crystal	space group	system	functional	remark	result	expt.
orthorhombic FeSb2	Pnnm	relaxed from Pnn2	DFT-PBEsol	-	ΔE relative to Pnnm 0.00 meV atom⁻¹	-
rhombohedral Nb3CN2	R32	-	LDA (VWN)	-	density of states within about 0.2 eV of the Fermi energy 0.424 states/eV per atom	-
orthorhombic W3TaGeSi7	Imm2	-	DFT-PBE	doubtful: it includes the strain energy of another functional's geometry	ΔHf -0.30 eV/atom	-
TlAsGe2N4	I-4	-	DFT-PBEsol	-	lattice parameter along the a axis 5.167 Å; cell length c 8.293 Å; ρ 7.209 g/cm^3; mean nearest-neighbour distance 2.005 Å; d_min(N–first shell) 1.883 Å; largest N–ligand distance in the first coordination shell 1.890 Å	-
rhombohedral CoNiSi4	R-3m	(10-10)-plane biaxial strain: -1%	DFT-PBEsol	-	density of states within about 0.2 eV of the Fermi energy 0.175 states/eV per atom; energy difference ΔE with respect to the unstrained lattice 2.593 meV atom⁻¹; average in-plane stress (tensile positive) -3.324 GPa	-
hexagonal VTa2N3	P-6m2	-	rSCAN	doubtful	density of states within about 0.2 eV of the Fermi energy 0.056 states/eV per atom	-
trigonal TiSi2C2Sn	P3m1	-	DFT-PBEsol	-	density of states within about 0.2 eV of the Fermi energy 0.430 states/eV per atom; maximum site-projected spin moment 0.221 Bohr magnetons	-
rhombohedral In4PAs3	R3m	-	GFN1-xTB (tight binding)	-	mean atomic volume 27.7 Å³/atom	-
Sn2SbBr	P-6m2	on the lattice of Sn2SbCl	PET-OMAD-S (machine-learned potential)	-	c44 29.71 GPa; Poisson's ratio (Hill) 0.386; longitudinal sound speed in the polycrystalline material 3.184 km s⁻¹; speed of sound (shear waves, polycrystal) 1.372 km s⁻¹; elastic Debye temperature θD 149.5 K	-
Na2SrSiS4	P-42c	-	DFT-PBEsol	-	ΔHf -1.20 eV/atom	-
WMo3N4	C2/m	-	optB88-vdW	doubtful: it includes the strain energy of another functional's geometry	ΔHf -0.59 eV/atom	-
hexagonal Mg2Cu	P6_222	-	SevenNet-l3i5 (machine-learned potential)	-	mean atomic volume 18.1 Å³/atom	Mg2Cu (Fddd): volume = 18.22 Å³/atom (diffraction)
cubic Mn6InGaC2	Fm-3m	moments aligned ferromagnetically	DFT (LDA)	-	calculated bandgap energy 0.00 eV	-
wurtzite CuI	-	uniaxial [0001] strain of +1%	MS2	-	mean atomic volume 27.0 Å³/atom	unstrained CuI (P63mc): volume = 28.51 Å³/atom (diffraction)
orthorhombic SiO2	Pna2_1	uniaxial [001] strain of +1.2%	Tersoff (force field)	-	mean atomic volume 15.8 Å³/atom	unstrained SiO2 (P3121): volume = 12.62 Å³/atom (diffraction)
hexagonal Ag2InSn	P-6m2	uniaxial [0001] strain of -0.75%	DFT-PBEsol	doubtful	average vF 9.441 10⁵ m/s	-